NiCaSi₂ [R-3m] by DFT-PBEsol => E_form -0.63 eV/atom
Mo₈Cu [I4/mmm] by DFT-PBEsol => softest optical mode frequency at q = 0 (negative if unstable) 97.03 1/cm
Ni₂Ge₂TeSe [P2₁] by PBEsol+DMFT => largest long-lived d-shell local moment in the paramagnetic state 0.052 μB, largest equal-time local magnetic moment of any d shell 1.026 μB, quasiparticle mass enhancement factor m*/mb 1.133
C₇H₄NiO₂S₇ [C2/c], at p = 4 GPa by vdW-DF-cx => directional harmonic mean hole mass ⟨1/mh*⟩⁻¹ 2.262 m_0
AgAuBr₅ [C2/m], under biaxial strain of -1.6% in the (100) plane by rev-vdW-DF2 => mean density of states in a window of roughly ±0.2 eV centred on EF 0.355 states/eV per atom, total energy per atom referenced to zero strain 2.701 meV per atom, average in-plane normal stress (+ tensile, − compressive) -0.859 GPa
huntite-type Al₃YB₄O₁₂, at p = 12 GPa by DFT-HSE06 => calculated VBM–CBM gap 7.53 eV; vs experiment: Al3YB4O12 (R32) at ambient pressure: optical gap = 7.5 eV (ultraviolet transmission cutoff)
Rh₉CrV₂ [P4/mmm], with the lattice vectors of V₂CrCo₉ by DFT-r2SCAN => compression modulus 800 GPa
Ni₂CrCa₅O₈ [P4/mmm] by DFT-PBEsol => compression modulus 135 GPa
Ba3Bi2O7 [I4/mmm], +3% biaxial strain in the (001) plane, other dimensions held by WC => mean density of states in a window of roughly ±0.4 eV centred on EF 0.159 states/eV per atom
Mg2CuAlS4 [I-42m] by MACE-MPA-0 (machine-learned potential) => softest optical mode frequency at q = 0 (negative if unstable) 81.71 1/cm
C₁₄H₂₄N₂NiO₁₅P₄ [C2/c], at p = 1 GPa by DFT (LDA) => maximum atom-resolved spin moment 1.520 μB
NaSnF2Br [P21/m] by DFT (LDA) (remark: doubtful: it includes the strain energy of another functional's geometry) => E_form -2.26 eV/atom
In₅PAs₃Sb [Imm2] by DFT-HSE06 => CBM effective mass 0.02 m_0
Zr₆GeSb₂ [P-62m], ordered, space group P-62m, 42% unlike pairs by DFT-r2SCAN (remark: doubtful: a label or description may not fit the structure that was computed) => ΔE relative to the P-62m ordered structure (50% unlike pairs) 80.64 meV per atom
GaHf₄C₃ [P6₃/mmc] by MACE-MPA-0 (machine-learned potential) => Hill-averaged shear modulus GH 122.8 GPa, E_VRH 299.6 GPa, elastic stiffness c11 395.7 GPa, elastic stiffness c12 115.4 GPa, elastic stiffness c13 96.29 GPa, elastic stiffness c33 243.4 GPa
AsPO₄ [I4₁/a], at p = 6 GPa by DFT-HSE06 => calculated Eg^dir 4.598 eV